Simulation summary

monoclinic ZrGeSi2O8 (space group P2/m) ((100) biaxial strain, ε∥ = +2%, ε⊥ = 0) was studied in DFT-PBE, where its theoretical minimum direct energy gap equals 1.474 eV. Within DFT-PBE, an isolated sheet of ordered HfS1.5Se0.5 (in-plane uniaxial ε = +0.75%, ⊥ shortest lattice translation) is found to have a strain energy per atom of 0.459 meV/atom and a σ2D (uniaxial, tensile positive) of 0.554 N/m. tetragonal V3PdCu3Mg (space group P4mm) ((001) plane strained biaxially by +1.2%) was studied in DFT-PBEsol, where its strain energy per atom equals 1.356 meV/atom and its mean biaxial stress (tension positive) equals 1.375 GPa. Within DFT (LDA), orthorhombic TiCu (space group Amm2) (ε = -3% along [100], all other strain components zero) is found to have a theoretical E_gap of 0.00 eV. Within DFT-PBEsol, tetragonal Gd2AuSn4 (space group P-4m2) (uniaxial strain ε = -1.2% along [100]) is found to have an electronic density of states near the Fermi level (within about 0.2 eV) of 0.510 states/eV per atom, a spin polarization around the Fermi energy of -20.35 %, a largest single-site spin moment (m_max) of 6.795 μ_B, a strain energy per atom of 0.636 meV/atom and an axial stress under uniaxial loading (tensile positive) of -0.663 GPa. cubic RhMn (space group Pm-3m) was studied in DFT-PBE (remark: not the ground state), where its volume equals 14.0 Å³/atom. As measured, it has a volume of 14.10 Å³/atom (diffraction). Within DFT-PBE, monoclinic Ni3CdGe4O8 (space group Pm) (remark: not the ground state) is found to have a magnetic moment of 0.37 μB/atom. Within rev-vdW-DF2, trigonal SnSi2CGe2 (space group P3m1) is found to have a formation energy of 0.30 eV atom⁻¹. Within DFT (LDA), tetragonal CoNi2AgAl4 (space group P4/mmm) is found to have an electronic density of states near the Fermi level (within about 0.2 eV) of 0.487 states/eV per atom. tetragonal LuOs2Si2 (space group I4/mmm) ((100) plane strained biaxially by -3%) was studied in DFT-PBEsol, where its volume equals 15.6 Å³/atom. orthorhombic GaAlNP (space group Pmm2) (uniaxial strain ε = +1.5% along [100]) was studied in DFT-PBEsol, where its maximum distance from Al to its first-shell neighbors equals 1.972 Å and its mean transverse strain ε_trans equals -0.452 %. Within DFT (LDA), rhombohedral MgZnHf2O6 (space group R3) is found to have a ρ of 8.147 g/cm³ and a unit-cell parameter a of 5.258 Å.